DFT results

crystal & symmetry & case & theory & remark & result & measured \\
\hline
MoPd4 & R-3m & +1.5% biaxial strain in the (0001) plane & DFT-r2SCAN & - & ε$_⊥$ (normal to the (0001) plane) -1.027 % & - \\
Li4Al4SiGe3 & P-43m & - & DFT-PBEsol & - & arithmetic mean of the Voigt and Reuss shear moduli 51.53 GPa; Young's modulus (Voigt–Reuss–Hill average) 121.0 GPa; highest zone-center phonon frequency of the computed cell 405.8 cm⁻¹; alloy formation enthalpy from the F$\bar{4}$3m parent compounds LiAlGe and LiAlSi -0.403 meV per atom; Poisson's ratio (Hill) 0.174; speed of sound (longitudinal, polycrystalline) 6.568 km/s & - \\
Cu$_6$NiRh & P4/mmm, #123 & - & DFT-HSE06 & - & theoretical band gap E$_g$ 0.0 eV & - \\
CaBa$_2$Se$_3$ & P$\bar{3}$m1, #164 & - & DFT (LDA) & - & θ$_D$^el 245.1 K & - \\
cubic MgO$_2$ & - & (001) in-plane biaxial strain of -2% & DFT-r2SCAN & - & lowest zone-centre optic mode frequency (negative when imaginary) 221.4 cm⁻¹; κ$_l$,avg (300 K) 41.28 W/m·K; mean κ$_{lat}$ of the monoisotopic crystal at T = 300 K 43.72 W/m·K & - \\
BaAsH & P2$_1$/m, #11 & - & QSGW & - & theoretical minimum vertical band gap 1.938 eV & - \\
GaRe$_5$ & Cmmm, #65 & - & DFT-r2SCAN & - & lowest zone-centre optic mode frequency (negative when imaginary) 66.73 cm⁻¹ & - \\
CuAgZnIn & F-43m & - & PBEsol+SOC & - & average DOS within approximately ±0.2 eV of the Fermi level 0.191 states/eV per atom & - \\
cubic diamond (C) & - & (110) in-plane biaxial strain of +1.2% & CAM-B3LYP & - & average volume per atom 6 Å³ per atom & unstrained C (Fd-3m): volume = 5.67 Å³/atom (313 K, diffraction) \\
Rb$_4$Br$_3$I & Cmmm, #65 & - & BEEF-vdW & - & average volume per atom 47 Å³ per atom & - \\
Au$_2$CuLa & I4/mmm, #139 & - & DFT-HSE06 & - & average DOS within approximately ±0.2 eV of the Fermi level 0.432 states/eV per atom; mean magnitude of the group velocity on the Fermi surface 7.208 10⁵ m/s & - \\
IrRh5Co4 & Cmmm & - & DFT-PBEsol & not the ground state & alloy formation enthalpy from the I4/mmm parent compounds Rh$_3$Co$_2$ and Ir$_3$Co$_2$ -2.357 meV per atom; Poisson's ratio (Hill) 0.252; speed of sound (longitudinal, polycrystalline) 6.065 km/s; transverse acoustic velocity v$_T$ in polycrystalline form 3.493 km/s; θ$_D$^el 499.8 K & - \\